When BaPtCl₆ (barium hexachloroplatinate) [R3̄] is calculated with r2SCAN meta-GGA, the crystal density is 4.47 g/cm^3, the E_compound − E_competing phases is 36 meV per atom and the cohesive energy per atom is 3.44 eV/atom.
When rocksalt tantalum carbide is calculated with r2SCAN+rVV10, the mean atomic volume is 11 Å³ per atom. Measurements on it find a volume of 11.04 Å³/atom (diffraction).
We ran DFT (PBE) on CeTaO₄ (cerium tantalate) [Cmc2₁] and found that its crystal density is 7.67 g/cm^3, its E_compound − E_competing phases is 18 meV per atom, its cohesive energy per atom is 7.31 eV/atom and its N(EF) is 0.40 per eV per atom.
We ran r2SCAN meta-GGA on MnTiF₆ (manganese hexafluorotitanate) [R3̄] and found that its formation enthalpy is -3.4 eV/atom.
We ran r2SCAN meta-GGA on AuLiNa₂S₂ [Ibam] and found that its r2SCAN electronic dielectric constant is 4.23.
When CaZn2P2 [P-3m1] (start: r²SCAN) is calculated with G0W0 from r2SCAN, the minimum direct G0W0 band gap (r2SCAN starting point) is 2.04 eV and the energy of the minimum direct gap above Eg in r²SCAN-based G₀W₀ is 0.30 eV.
When GdOF (gadolinium oxyfluoride) [C2/m] is calculated with r2SCAN meta-GGA, the crystal density is 5.64 g/cm^3, the E_compound − E_competing phases is 186 meV per atom and the cohesive energy per atom is 6.50 eV/atom. In the lab, GdOF (phase not stated) shows a density of 7.67 g/cm³.
When BaSb₂Zn₂ [I4/mmm] is calculated with r2SCAN+rVV10, the crystal density is 6.26 g/cm^3, the cohesive energy per atom is 2.85 eV/atom and the N(EF) is 0.059 per eV per atom.
When Ba3SrCuO5 [Cmcm] is calculated with r2SCAN meta-GGA, the mean atomic volume is 19 Å³ per atom.
When B₄NiY [Cmmm] is calculated with r2SCAN meta-GGA, the B0 is 203 GPa.
When BrMoS [F4̄3m] is calculated with DFT (PBE), the crystal density is 5.41 g/cm^3, the E_compound − E_competing phases is 21 meV per atom and the cohesive energy per atom is 4.36 eV/atom.
We ran DFT (PBE) on RhTeY [F4̄3m] and found that its crystal density is 7.61 g/cm^3, its E_compound − E_competing phases is -55 meV per atom and its cohesive energy per atom is 5.22 eV/atom.
We ran r2SCAN meta-GGA on O₄Rb [I422] and found that its crystal density is 2.33 g/cm^3, its E_compound − E_competing phases is 177 meV per atom, its cohesive energy per atom is 2.82 eV/atom and its N(EF) is 0.91 per eV per atom.
When As₂CrO₇ [P1̄] is calculated with r2SCAN+U, the formation enthalpy is -1.5 eV/atom.
We ran r2SCAN+rVV10 on CrIMnTe [P3̄m1] and found that its maximum on-site magnetic moment is 4.48 μB, its saturation magnetic polarisation Js is 0.00 T and its energy of the lowest non-ferromagnetic order relative to the ferromagnetic state is -249 meV per magnetic atom.
We ran r2SCAN meta-GGA on Bi₉La₁₃Rh₄Te₄ [R3] and found that its formation enthalpy is -1.3 eV/atom.
We ran r2SCAN meta-GGA on Ba₂Co₂CsF₉ [R3m] and found that its crystal density is 5.44 g/cm^3, its E_compound − E_competing phases is 10 meV per atom and its cohesive energy per atom is 4.77 eV/atom.
We ran r2SCAN+D4 on Ge5Sb2Te5 [Cm] and found that its formation enthalpy is 0.0 eV/atom.
We ran rev-vdW-DF2 on Cl₃GaSe₆ [Cm] and found that its crystal density is 3.16 g/cm^3.
We ran r2SCAN+rVV10 on AsLuO₃ [R3m] and found that its mean atomic volume is 16 Å³ per atom.
We ran HSE06 hybrid DFT on CoS₃Sb [Pnma] and found that its calculated VBM–CBM gap is 0.9 eV.
When Ba₃C₆Mg₂O₁₆ [P1̄] is calculated with r2SCAN meta-GGA, the formation enthalpy is -2.2 eV/atom.
When F₆MoV [R3̄] is calculated with r2SCAN+rVV10, the maximum on-site magnetic moment is 1.66 μB, the saturation magnetic polarisation Js is 0.58 T and the energy of the lowest non-ferromagnetic order relative to the ferromagnetic state is 7 meV per magnetic atom.
When I₄Tl₂Zn [P2₁] is calculated with DFT (PBE), the magnetic moment per atom is 0.0 Bohr magnetons per atom.
We ran r2SCAN0 on BeCl2 [I-43m] and found that its mean atomic volume is 26 Å³ per atom. Measurements on BeCl2 (Ibam) find a volume of 22.58 Å³/atom (diffraction).
We ran DFT (PBE) on N₃NbSm₂ [P3̄m1] and found that its crystal density is 8.64 g/cm^3, its E_compound − E_competing phases is 74 meV per atom and its N(EF) is 0.32 per eV per atom.
We ran r2SCAN meta-GGA on CrNiRh [Amm2] (non-spin-polarized) and found that its crystal density is 9.96 g/cm^3, its cohesive energy per atom is 4.44 eV/atom and its N(EF) is 0.957 per eV per atom.
We ran r2SCAN meta-GGA on Al₃FeIr₄ [Im3̄m] and found that its magnetic moment per atom is 0.0 Bohr magnetons per atom.
When BiCaSbZn₂ [P3m1] is calculated with HSE06+D3, the magnetic moment per atom is 0.0 Bohr magnetons per atom.
When Ag₂Cs₂F₁₁ [Cm] is calculated with r2SCAN meta-GGA, the mean atomic volume is 20 Å³ per atom.
When ScTi2Cl6 [C2] is calculated with r2SCAN+U+rVV10, the mean atomic volume is 22 Å³ per atom.
When K2InCl4F [P4/mmm] is calculated with r2SCAN+rVV10, the crystal density is 2.73 g/cm^3, the E_compound − E_competing phases is -7 meV per atom and the cohesive energy per atom is 3.49 eV/atom.